Simulation summary

At the r²SCAN level, Y3NbO7 (space group C222_1, No. 20) shows a density of 5.35 g/cm³, an energy above competing phases of 7 meV/atom and a cohesive energy of 7.16 eV/atom. At the HSE level, In2Ga3AlAs6 (space group P1) shows a theoretical least direct gap of 1.27 eV and a theoretical band gap with spin-orbit coupling of 1.15 eV. At the r²SCAN level, TiSi2O6 (space group Pbca, No. 61) shows a net magnetic moment of 0.00 μB/atom. At the r²SCAN level, Th2CoSi3 (space group P6/mmm, No. 191) (remark: the magnetic order is undecided) shows a net magnetic moment of 0.00 μB/atom. At the GGA-PBEsol level, TiIr (space group P4/mmm) shows a net magnetic moment of 0.00 μB/atom. At the r²SCAN level, alpha-V3S shows an elongation of the equilibrium shape of 1.07, a flatness of the equilibrium shape of 1, a share of the equilibrium shape on its main form of face of 37 %, a mean surface energy of the equilibrium shape of 1.97 J/m², a formation energy of a 5 nm particle of -0.422 eV per atom and a sphericity of the equilibrium shape of 0.95. At the r²SCAN level, a (10-14)-oriented surface of Hf2CN (space group R-3m, No. 166) (remark: on (10−14), nearest to C and Hf) shows an energy of CH4's fragments side by side in r2SCAN of 0.51 eV. According to r²SCAN+rVV10, In6AsP5 (space group C222, No. 21) has a formation energy of -0.35 eV/atom. At the r²SCAN level, Ag15Cu8Hg(PO4)8 (space group P1) (remark: the magnetic order is undecided) shows a net magnetic moment of 0.02 μB/atom. At the r²SCAN level, a neutral Cd vacancy in CsCdP (space group Cmcm) shows a change of the net moment by a vacancy of 0.00 μB. According to r²SCAN, La3IrIn4 (space group I4/mcm, No. 140) has a formation energy of -0.56 eV/atom. According to r²SCAN, thallium triborate (space group P2_12_12_1, No. 19) has a volume of 12.3 Å³/atom. As measured, it has a volume of 12.18 Å³/atom (diffraction). According to r²SCAN+rVV10, a (001)-oriented surface of K3BiO (space group P2_1/m, No. 11) has an ionization energy of 2.11 eV. According to r²SCAN, the (11-2) surface of Sc4NbC4 (space group C2/m) has a work function of 3.51 eV. According to HSE, PbBi2O4 (space group Pcc2, No. 27) has a band gap of a free layer in HSE06 of 2.74 eV. At the r²SCAN+rVV10, against HSE06's band edges level, a H interstitial defect in Li9Ag3As4 (space group I-42m, No. 121) shows a defect's donor level, below the conduction-band bottom of 1.07 eV, a defect's acceptor level, above the valence-band top of 0.01 eV, a defect's deepest level, from the nearer band edge of 0.01 eV and a formation energy of interstitial H⁺ at the valence-band top of 1.64 eV. According to HSE, MoFeGe (space group F-43m, No. 216) has a theoretical band gap of 0.55 eV. At the r²SCAN+rVV10 level, a Cu interstitial defect in In4Se5S (space group Imm2, No. 44) shows a volume that one added Cu atom takes up of 2.8 Å³ and a change of the cell's net moment with one Cu atom added of 0.00 μB. At the r²SCAN+U level, Ba2CoSbO6 (space group Amm2) shows a formation energy of -2.24 eV/atom. According to r²SCAN+U, Pb5V3O13 (space group P-1, No. 2) has a largest atomic moment of 0.43 μB, a magnetisation of 0.00 T and a lead of parallel spins over the best other order of -8 meV per magnetic atom. According to r²SCAN, a (001)-oriented surface of BaMgCu (space group P4/nmm, No. 129) has a surface energy of 0.21 J/m2. According to band alignment in G0W0 (on r²SCAN's bands), a (210)-oriented surface of magnesium tetraboride (space group Pnma, No. 62) (remark: about 1.6 eV less on a face of like energy) has an ionisation energy by G0W0 at the most stable face of 4.31 eV and an electron affinity by G0W0 of 3.52 eV. At the r²SCAN+rVV10 level, zinc-blende beryllium polonide shows a bulk modulus of 52 GPa. At the r²SCAN level, a (110)-oriented surface of Hf2GaGe (space group Pmma, No. 51) shows a surface energy of 1.49 J/m2. At the r²SCAN level, CoPt7 (space group Fm-3m, No. 225) shows a shear modulus of 84 GPa and a Young's modulus of 228 GPa. According to r²SCAN, Mn3Sc4Cr2O12 (space group I4_1/amd, No. 141) has a shear modulus of 68 GPa and a Young's modulus of 178 GPa. According to r²SCAN, Y2Mg11Si (space group P4/nmm, No. 129) has a density of 2.42 g/cm³, an energy above competing phases of 73 meV/atom, a cohesive energy of 2.37 eV/atom and a states at Fermi level of 0.48 per eV per atom. According to derived from HSE06, and from the study of doping limits (r²SCAN+rVV10, against HSE06's band edges), wurtzite-derived zinc titanium nitride has a span between the two doping limits of 1.09 eV. According to r²SCAN+rVV10, Cs2Cu2SnSe2S2 (space group Ima2) has a formation energy of -0.82 eV/atom. According to r²SCAN, a (100)-oriented surface of Zn2BeO3 (space group Imm2, No. 44) has a surface energy of 1.04 J/m2. According to r²SCAN, alpha-gadolinium pyrosilicate has a formation energy of -3.45 eV/atom. At the strained cells' stresses (r²SCAN+rVV10) level, zinc diselenite (space group Pbcn, No. 60) (temperature: 300, carriers: holes, doping: 19) shows a longitudinal modulus, as AMSET was given it of 118 GPa.